With PET-OMAD-S (machine-learned potential), we obtain for ScBi2SbS6 [P1] (uniaxially strained by -1.2% along [001]) a volume per atom of 25.3 Å^3/atom.

With DFT (PBEsol), we obtain for CdZn6S7 [R3m] a volume per atom of 19.9 Å^3/atom.

With MACE-MPA-0 (machine-learned potential), we obtain for In2STe2 [I41md] a volume per atom of 42.1 Å^3/atom.

With HSE06 hybrid DFT, we obtain for SrHfO3 (strontium hafnate) [R-3] a volume per atom of 14.8 Å^3/atom.

Calculations on LaCl2Br [R-3m] with HSE06+D3 yield a volume per atom of 28.1 Å^3/atom.

Calculations on CuS (copper(II) sulfide) [Fm-3m] with MS-PBEl yield a volume per atom of 14.4 Å^3/atom. Measurements on CuS (P63/mmc) find a volume of 17.01 Å³/atom (diffraction).

With r²SCAN-L, we obtain for BaPt4Cd [F-43m] (-1% biaxial strain in the (001) plane) a volume per atom of 19.9 Å^3/atom.

With rigid-ion Morse (force field), we obtain for Sr6ZrO8 [Fm-3m] (P = 8 GPa) a volume per atom of 16.2 Å^3/atom.